Simulation summary

SrCoO6Cl in P312 was studied in PBEsol, where its average volume per atom equals 11.6 Å³ per atom. Within PET-OMat-S (machine-learned potential), potassium calcium bromide in Cmcm ((001)-plane biaxial strain: -2.25%) is found to have an average volume per atom of 32.8 Å³ per atom. Within PET-OMat-S (machine-learned potential), CuHg2GaTe2S2 in C2 is found to have an average volume per atom of 27.3 Å³ per atom. RbCdIrBr4Cl2 in C2 was studied in LDA, where its average volume per atom equals 30.1 Å³ per atom. Within r²SCAN+D3(BJ)-ATM, Ba2ScAuO4 in P4/mmm is found to have an average volume per atom of 17.6 Å³ per atom. Ge6SiC in P3m1 was studied in r²SCAN+rVV10, where its average volume per atom equals 19.6 Å³ per atom. Within HSE06, InGaAlP3 in Cm is found to have an average volume per atom of 22.1 Å³ per atom. Within BEEF-vdW, tellurium in Fmmm is found to have an average volume per atom of 33.3 Å³ per atom. In experiments on Te (P3221), the volume is 33.77 Å³/atom (diffraction). CdZn2In2O6 in R3m ((11-20)-plane biaxial strain: -3%) was studied in PBEsol, where its average volume per atom equals 13.1 Å³ per atom. Within GFN1-xTB (tight binding), InAl4P4As in R3m (-2% [1-100] uniaxial strain) is found to have an average volume per atom of 22.2 Å³ per atom. Within HSEsol, W2TaMo3 in P4mm is found to have an average volume per atom of 15.6 Å³ per atom. GaAlTeS2 in Cmc21 was studied in r²SCAN+D3(BJ), where its average volume per atom equals 22.8 Å³ per atom. tantalum digermanide in Fddd was studied in GAM (remark: doubtful: it relaxed to a cell whose proportions differ from the given one's by over 8%), where its average volume per atom equals 15.6 Å³ per atom. In experiments on TaGe2 (P6222), the volume is 15.79 Å³/atom (diffraction). Ga2PSb in Pmn21 was studied in PET-OMAD-S (machine-learned potential), where its average volume per atom equals 23.9 Å³ per atom. Within SevenNet-l3i5 (machine-learned potential), TaTiGe in I4/mmm is found to have an average volume per atom of 16.2 Å³ per atom. MgZnPt2O6 in R3 was studied in HSE06, where its average volume per atom equals 10.4 Å³ per atom. LaGaSe2 in P21 ((001)-plane biaxial strain: +2%) was studied in MACE-MPA-0 (machine-learned potential), where its average volume per atom equals 26.3 Å³ per atom. Within MACE-MPA-0 (machine-learned potential), AuAsTe4 in C2/m (+1.5% [100] uniaxial strain) is found to have an average volume per atom of 27.8 Å³ per atom. YWN3 in P21/m was studied in PBEsol, where its average volume per atom equals 15.4 Å³ per atom. Mg6Ga2N in Fm-3m was studied in PET-OMAD-S (machine-learned potential), where its average volume per atom equals 17.6 Å³ per atom. Be2C3 in Pnnm (+3.6% [010] uniaxial strain) was studied in PET-OMAD-S (machine-learned potential), where its average volume per atom equals 8.1 Å³ per atom. NiAu2In4 in R-3m was studied in r2SCAN, where its average volume per atom equals 21.4 Å³ per atom. NaCl-type barium oxide ((001)-plane biaxial strain: -2.4%) was studied in PBEsol, where its average volume per atom equals 20.1 Å³ per atom. NiAuIn2 in P4/mmm (P = 10 GPa) was studied in r²SCAN-L, where its average volume per atom equals 16.5 Å³ per atom. ZnTeO4 in P2/c was studied in r2SCAN, where its average volume per atom equals 11.2 Å³ per atom. V3Mo3Sb2 in R32 was studied in TM, where its average volume per atom equals 15.5 Å³ per atom. Within r2SCAN, SrCuAgTe2 in I-4m2 is found to have an average volume per atom of 26.3 Å³ per atom. Mn3FeRu2Ni3Ga3 in Imm2 was studied in r²SCAN+rVV10, where its average volume per atom equals 12.3 Å³ per atom. cristobalite-type germanium dioxide in P41212 (+1.5% [100] uniaxial strain) was studied in r2SCAN, where its average volume per atom equals 14.9 Å³ per atom. Experiment gives unstrained GeO2 (P42/mnm) a volume of 9.20 Å³/atom (diffraction). open-framework silicon (Si24) was studied in GFN1-xTB (tight binding), where its average volume per atom equals 23.7 Å³ per atom. When Si (Fd-3m) is measured, the volume is 20.02 Å³/atom (diffraction). KGeO6I in P312 (+2.4% uniaxial strain along [1-100]) was studied in optB88-vdW, where its average volume per atom equals 15.5 Å³ per atom. Pb3HfTi2O9 in P4mm was studied in r²SCAN+rVV10 (remark: doubtful: it relaxed to a cell whose proportions differ from the given one's by over 8%), where its average volume per atom equals 13.0 Å³ per atom.